- MgIn$_2$GeO$_6$ (R3, rhombohedral): r2SCAN+D3(BJ)-ATM calculated E$_g$^dir 2.804 eV
- InSiS3 (P-31m), +1% biaxial strain in the (0001) plane: HSE06+D3 calculated VBM–CBM gap 2.22 eV
- SiP (C2/m, monoclinic), +3% uniaxial deformation along [010]: r2SCAN+D3(BJ) lowest ω$_{opt}$(Γ) (< 0 if imaginary) 98.30 cm⁻¹
- Ga2SeSTe (Cc, #9): DFT-PBEsol electron band mass 0.35 m_0
- CsHSe (P2$_1$/m, monoclinic): r2SCAN+D3(BJ)-ATM mean high-frequency relative permittivity 2.847, isotropically averaged refractive index n(λ → ∞) 1.687
- TiNb$_2$Sb (Ama2, orthorhombic): DFT-PBEsol mean density of states in a window of roughly ±0.2 eV centred on E$_F$ 1.166 states/eV per atom, Hill-averaged shear modulus G$_H$ 50.08 GPa, Hill-averaged Young's modulus 136.6 GPa, Poisson's ratio (Voigt–Reuss–Hill average) 0.363, speed of sound (longitudinal, polycrystalline) 5.288 km/s, aggregate shear-wave velocity V$_S$ 2.449 km/s
- HfV$_3$Pt$_4$ (I4mm, tetragonal): PET-OMAD-S (machine-learned potential) maximum zone-centre phonon frequency ω$_{max}$ of the modelled cell 261.5 cm⁻¹
- ordered Cd$_{0.5}$Zn$_{0.5}$Se (P6$_3$mc, hexagonal), in the unit cell of HgZnSe$_2$: hybrid DFT (HSE06) calculated E$_g$^dir 1.671 eV [experiment: unstrained Cd0.5Zn0.5Se (alloy, F-43m): band gap 2.1 eV (experimental value quoted from Adachi's 2009 compilation)]